Calculated properties

formula	space group	case	experiment	method	remark	result
wurtzite aluminum arsenide	P63mc	-	AlAs (F-43m): shear modulus 42.4 GPa, Young's modulus 116 GPa	PBEsol	-	VRH shear modulus G 38.20 GPa; aggregate Young's modulus Y (VRH) 97.43 GPa; C11 128.6 GPa; C12 50.43 GPa; C13 36.36 GPa
VTaS5	P2/m	-	-	PET-MAD-S 1.6 (machine-learned potential)	-	min. optical phonon freq. at Γ (imag. as negative) -80.11 cm-1
RbOH	Cmcm	-1% biaxial strain in the (001) plane	-	PBE	-	ΔE vs. the undeformed cell 0.494 meV/atom; mean in-plane normal stress in the tension-positive convention -0.270 GPa
MoReSSe3	P3m1	-	-	rVV10	-	volumetric mass density 7.479 g/cm³; average nearest-neighbor distance 2.529 Å; cell length a 3.310 Å; lattice constant c 12.90 Å; mean bond length between the Re site and its 6 nearest neighbours 2.567 Å
infinite-layer CoCaO2	P4/mmm	-2% [100] uniaxial strain	-	rigid-ion Morse (force field)	-	mean atomic volume 12 A^3/atom
GeAsSe	-	two-dimensional structure	-	HSE06@PBE	-	ionization potential (IP) 6.2 eV
CuCaOSe	Pmmm	-	-	PBE+D4	-	min. optical phonon freq. at Γ (imag. as negative) -160.7 cm-1
Sb2Se2Te	R-3m	+3% biaxial strain in (0001), no Poisson relaxation	-	PET-OMat-S+D3(BJ) (machine-learned potential)	without LO-TO splitting	highest-frequency Γ mode without LO–TO splitting 167 cm-1
YGaAlN3	Imm2	-	-	RPBE	-	harmonic average of the effective mass of holes over crystal directions 0.408 m₀
Sb3GaSe4Te2	-	two-dimensional structure, ε_biax = +0.5% in plane	-	HSE06@PBE	doubtful: the k-points may have missed a band edge, or a crossing of bands	ionization potential (IP) 5.4 eV
Au6PdPt	P4/mmm	(001)-plane biaxial strain: +2.4%	-	PBE	-	strain perpendicular to the (001) plane -4.149 %
Hf8C3N3	C2/m	(001)-plane biaxial strain: -1%	-	PBEsol	-	calculated band gap 0.0 eV
InSc2N3	Immm	(001)-plane biaxial strain: +2.4%	-	mBJ	-	calculated band gap 2.1 eV
tungsten diselenide	P42/mnm	-	WSe2 (P63/mmc): volume 20.26 Å³/atom (diffraction)	PET-OMAD-S (machine-learned potential)	-	mean atomic volume 21 A^3/atom
Al2InSb3	P3m1	+1.5% [1-100] uniaxial strain	-	PBE0	-	calculated band gap 1.6 eV
AlGa3P2Sb2	Pmm2	-	-	PBE	-	cell length a 4.137 Å; unit-cell parameter b 4.140 Å; lattice constant c 11.75 Å; volumetric mass density 4.468 g/cm³; average nearest-neighbor distance 2.493 Å
rhombohedral bismuth ferrite	R3c	+2% [0001] uniaxial strain	unstrained BiFeO3 (R3c): density 8.37 g/cm³; unstrained BiFeO3 (rhombohedral perovskite, R3c): a = 5.581, c = 13.876 Å (powder, calcined at 800 C, multiphase sample, XRD Rietveld)	PBEsol	-	cell length a 5.527 Å; lattice constant c 13.90 Å; volumetric mass density 8.473 g/cm³; average nearest-neighbor distance 2.010 Å; minimum distance from O to its nearest neighbors 1.937 Å; longest O–X distance (X = first-shell neighbor) 2.448 Å
TaNbO5	C2/m	at 1.5 GPa	-	PBEsol	-	longest O–X distance (X = first-shell neighbor) 2.159 Å; ΔV/V0 -0.679 %
InAl2N3	Cmc21	+1% biaxial strain in the (001) plane	-	r2SCAN	-	harmonic average of the effective mass of holes over crystal directions 0.632 m₀; ΔE vs. the undeformed cell 2.785 meV/atom; mean in-plane normal stress in the tension-positive convention 3.913 GPa
CuZr	Cmcm	+1.5% biaxial strain in the (100) plane	-	rev-vdW-DF2	-	mean atomic volume 18 A^3/atom
La2Br3I3	P-6	-	-	PBE	-	calculated band gap 2.5 eV
lithium orthoantimonate	I4/mmm	-	-	PBE	-	average electron effective mass 0.53 m₀
Al8As7Sb	Pmm2	-	-	PBEsol	-	VRH shear modulus G 37.69 GPa; aggregate Young's modulus Y (VRH) 95.73 GPa; ν (Hill average) 0.270; Vickers hardness predicted by an empirical model 5.691 GPa; isotropic aggregate VP 5.624 km/s
ZrCl4	P2/c	-4.5% uniaxial strain along [010]	-	PBE+D3(BJ)	-	min. optical phonon freq. at Γ (imag. as negative) 40.54 cm-1; ⟨ε∞⟩ 3.461; polarization-averaged long-wavelength refractive index 1.860
In2GaAlSb4	Cm	-	-	r2SCAN	-	ΔEf -0.2 eV per atom
Pb2ZnSSe2	Cm	-	-	GLLB-SC	-	average electron effective mass 0.35 m₀
Cu4CsAs3	P4/mmm	-	-	PET-OMat-S (machine-learned potential)	-	min. optical phonon freq. at Γ (imag. as negative) 49.07 cm-1
SnSi5C6	C2	+2.4% biaxial strain in (100), no Poisson relaxation	-	r2SCAN	-	average nearest-neighbor distance 1.926 Å; minimum distance from C to its nearest neighbors 1.899 Å; longest C–X distance (X = first-shell neighbor) 2.153 Å
paraelectric antimony sulfoiodide	Pnma	-	-	r2SCAN+D3(BJ)	doubtful: the result may have an error that comes from the set-up or the analysis	average electron effective mass 0.37 m₀
PtHfSi	F-43m	-	-	PET-MAD-S 1.6 (machine-learned potential)	-	ΔEf -1.1 eV per atom
ZrHfTi2O8	P-1	+1% biaxial strain in the (001) plane	-	PBE	-	harmonic average of the effective mass of holes over crystal directions 3.394 m₀; ΔE vs. the undeformed cell 2.154 meV/atom; mean in-plane normal stress in the tension-positive convention 3.180 GPa
TaZrSiGe	Pmmm	under an applied pressure of 12 GPa	-	PBE	-	mean atomic volume 16 A^3/atom